First-principles data

Q: What does HSE06 hybrid DFT give for delta′-niobium(III) nitride [P63/mmc] (uniaxial [1-100] strain of +1.5%)?
A: The density of states within about 0.2 eV of the Fermi level is 0.131 states/eV per atom, the energy relative to the unstrained cell is 4.284 meV/atom and the uniaxial stress, positive in tension is 8.450 GPa.

In the lab, CoFe0.5Al0.5 (Pm-3m) shows an ordered moment of 2.68 μB (film, 10 nm, for Fe, 300 K, XMCD sum rules).
Task: estimate the HSE06 hybrid DFT result for Co2FeAl [Fm-3m] (ε = +1.5% along [111], all other strain components zero).
Answer: density of states within about 0.2 eV of the Fermi level 0.508 states/eV per atom, spin polarisation near the Fermi level -46.39 %, largest spin moment on one atom 3.186 μB, energy relative to the unstrained cell 2.010 meV/atom and uniaxial stress, positive in tension 4.077 GPa

Task: estimate the r2SCAN+rVV10 result for V5Ag [Cmmm].
Answer: density of states within about 0.2 eV of the Fermi level 0.893 states/eV per atom

Task: estimate the SCAN result for V6IrGe [Pm-3].
Answer: density of states within about 0.2 eV of the Fermi level 0.921 states/eV per atom

Q: What does EV93 give for CeFeGe3 [I4mm] (remark: doubtful: the average over energy may be far from the value at the Fermi level itself, and can even change the other way)?
A: The density of states within about 0.2 eV of the Fermi level is 1.038 states/eV per atom.

Q: What does r2SCAN meta-GGA give for tin triphosphide [Pmm2]?
A: The density of states within about 0.2 eV of the Fermi level is 0.391 states/eV per atom.

Task: estimate the DFT (PBEsol) result for Au2SiSb [R3m].
Answer: density of states within about 0.2 eV of the Fermi level 0.451 states/eV per atom, mean Fermi velocity 8.565 10⁵ m/s, shear modulus (Hill average) 13.26 GPa, Young's modulus (Hill average) 38.14 GPa, elastic constant C11 111.5 GPa and elastic constant C12 93.28 GPa

Task: estimate the r2SCAN+SOC result for La3Bi2S [Immm].
Answer: density of states within about 0.2 eV of the Fermi level 0.391 states/eV per atom

Task: estimate the AM05 result for Ti2MnB2 [Cmmm].
Answer: density of states within about 0.2 eV of the Fermi level 0.491 states/eV per atom

Q: What does PBEsol+SOC give for LaPdP [I41md]?
A: The density of states within about 0.2 eV of the Fermi level is 0.459 states/eV per atom.

Q: What does vdW-DF3-opt1 give for MgAg2Cu [I4/mmm] (+2.4% biaxial strain in the (110) plane, other dimensions held)?
A: The density of states within about 0.2 eV of the Fermi level is 0.300 states/eV per atom, the mean Fermi velocity is 12.14 10⁵ m/s, the energy relative to the unstrained cell is 10.16 meV/atom and the mean in-plane stress, positive in tension is 4.677 GPa.

Task: estimate the WC result for CaMg2Cu3 [P4/mmm].
Answer: density of states within about 0.2 eV of the Fermi level 0.409 states/eV per atom

Q: What does vdW-DF-cx give for IrPt2Cu [Pmmm]?
A: The density of states within about 0.2 eV of the Fermi level is 1.116 states/eV per atom and the mean Fermi velocity is 2.792 10⁵ m/s.

Q: What does DFT-LDA give for Sn2CSi [R3m] (remark: doubtful)?
A: The density of states within about 0.2 eV of the Fermi level is 0.396 states/eV per atom.

Q: What does DFT (PBEsol) give for Sr2BiSb2 [Immm]?
A: The density of states within about 0.2 eV of the Fermi level is 0.411 states/eV per atom.

Q: What does DFT (PBEsol) give for Sr2Pd3O5 [Cmmm]?
A: The density of states within about 0.2 eV of the Fermi level is 0.604 states/eV per atom.